First-principles data

We ran r²SCAN on brownmillerite Sr2In2O5 (No. 46) (+1.6% [100] uniaxial strain) (remark: without LO-TO splitting) and found that its highest optical phonon frequency at Γ is 701 cm-1.
We ran PET-OMAD-S (machine-learned potential) on wurtzite AlSb (-0.75% equibiaxial strain in (0001)) and found that its E_strain is 1.091 meV atom⁻¹ and its direction-averaged in-plane stress σ_ip (positive for tension) is -0.800 GPa.
We ran LDA on Ta2Si3C5 (No. 156) (-1.5% [0001] uniaxial strain) and found that its calculated band gap is 0.00 eV.
We ran PBEsol+D3 on Ag2CdSiSeTe3 (No. 8) and found that its volume per atom is 27.8 Å3/atom.
When Ca2Zn3CdSe4Te2 (No. 1) is calculated with HSE06, the calculated direct band gap is 2.158 eV.
We ran HSE06 on ilmenite-type ZnSiO3 (No. 148) and found that its volume per atom is 9.0 Å3/atom. In experiments on ZnSiO3 (C2/c), the volume is 11.05 Å³/atom (diffraction).
When hexagonal CdSe (+1.6% equibiaxial strain in (11-20)) is calculated with B3PW91, the calculated band gap is 1.52 eV. As measured, unstrained CdSe (hexagonal, P63mc) has a band gap of 1.74 eV.
When CsCdTlCl6 (No. 149) (biaxially strained by +1.5% in the (0001) plane, cell otherwise fixed) is calculated with GGA-PBEsol, the static dielectric constant κ is 7.5.
We ran HSE12 on Ir (No. 139) and found that its density of states within about 0.2 eV of the Fermi energy is 0.554 states/eV per atom and its mean magnitude of the group velocity on the Fermi surface is 12.35 10⁵ m/s.
When anhydrite (CaSO4) (Cmcm) (-0.8% uniaxial strain along [100]) is calculated with r²SCAN, the d_max from S to its first coordination shell is 1.479 Å and the mean strain normal to the load axis is 0.114 %.
When SrZrGe2O7 (C2) is calculated with GGA-PBEsol, the lowest optical phonon frequency at Γ (imaginary shown as negative) is 54.90 cm-1, the ε_∞ (isotropic average) is 3.723 and the polarization-averaged long-wavelength refractive index is 1.929.
When BaCaPdGa (No. 160) is calculated with HSE06, the calculated band gap is 0.00 eV.
When LiAlO2 (R-3m) is calculated with HSE06, the calculated band gap is 5.66 eV.
When CdHg2Zn3S6 (Pmm2) is calculated with PBE0-1/3, the calculated band gap is 3.14 eV.
When C2BrNO (No. 2) (at 3 GPa) is calculated with rVV10, the volume per atom is 15.4 Å3/atom.
When YZrN2 (No. 123) is calculated with vdW-DF-cx, the formation energy from the elements is -2.17 eV per atom.
When RuPb2 (I4/mcm) (at 4.5 GPa) is calculated with HSE06, the volume per atom is 20.6 Å3/atom.
We ran PET-OMAD-S (machine-learned potential) on ZnNbF6 (No. 149) (+2.4% equibiaxial strain in (0001)) and found that its E_strain is 2.560 meV atom⁻¹ and its direction-averaged in-plane stress σ_ip (positive for tension) is 1.310 GPa.
When Ti2MoAu (No. 225) is calculated with BEEF-vdW, the density of states within about 0.2 eV of the Fermi energy is 1.015 states/eV per atom and the mean magnitude of the group velocity on the Fermi surface is 3.011 10⁵ m/s.
When TiSnPtSe6 (P3m1) is calculated with SCAN+rVV10, the volume per atom is 23.4 Å3/atom.
We ran r²SCAN on VAu5 (No. 10) (-0.75% equibiaxial strain in (001)) and found that its volume per atom is 17.2 Å3/atom.
When BaCu2HfS4 (No. 23) (-2.4% [100] uniaxial strain) is calculated with r²SCAN, the d_max from Hf to its first coordination shell is 2.400 Å and the mean strain normal to the load axis is 0.904 %.
When HfW2NbSi4 (No. 6) is calculated with MACE-MPA-0 (machine-learned potential) (remark: without LO-TO splitting), the highest optical phonon frequency at Γ is 401 cm-1.
When Sc2In2S (No. 166) (-1.5% [11-20] uniaxial strain) is calculated with HSE06, the calculated band gap is 0.00 eV.